Computed values

Calculations on a (111)-oriented surface of diamond (carbon) (14.4 Å film, hydrogen-capped) with PBE yield an ionization potential of 3.49 eV. Calculations on a (010)-oriented surface of monoclinic ordered GeS0.4Te0.6 (Cm) (8.0 Å film) with HSE06@PBE yield an ionization potential of 4.98 eV. Calculations on a (100)-oriented surface of t-zirconia (9.1 Å film) with vdW-DF-cx yield an ionization potential of 5.19 eV. Calculations on a (110)-oriented surface of cubic cesium hexafluorosilicate (Fm-3m) (6.3 Å film) with HSE06@PBE yield an ionization potential of 9.46 eV. Calculations on a nanosheet of monoclinic ordered Sb2S1.5Te1.5 (Cm) (1 layer) with revPBE+D3 (remark: doubtful) yield an ionization potential of 5.65 eV. Calculations on a (11-20)-oriented surface of trigonal Al1 In1 N4 Sc2 (P3m1) (5.2 Å film) with HSEsol yield an ionization potential of 5.11 eV. Calculations on a (111)-oriented surface of cubic stannous fluoride (Fm-3m) (6.7 Å film) with PBEsol yield an ionization potential of 5.51 eV. Calculations on a sheet of YLuCl6 (C2) (4 layers) with HSE06@PBE yield an ionization potential of 9.15 eV. With PBEsol, we obtain for the (11-20) surface of CdZnS2 (P3m1) (5.9 Å film) an ionization potential of 6.13 eV. With r2SCAN+D3(BJ), we obtain for a (010)-oriented surface of orthorhombic Al1 Ga1 P3 Tl1 (Imm2) (6.0 Å film) an ionization potential of 5.37 eV. Calculations on the (100) surface of InGaAlSb3 (Imm2) (8.9 Å film) with PBEsol yield an ionization potential of 4.62 eV. With PBE, we obtain for the (110) surface of zinc-blende CdTe (F-43m) (7.0 Å film) an ionization potential of 5.29 eV. In experiments on it, the ionisation energy is 5.8 eV ((110) face).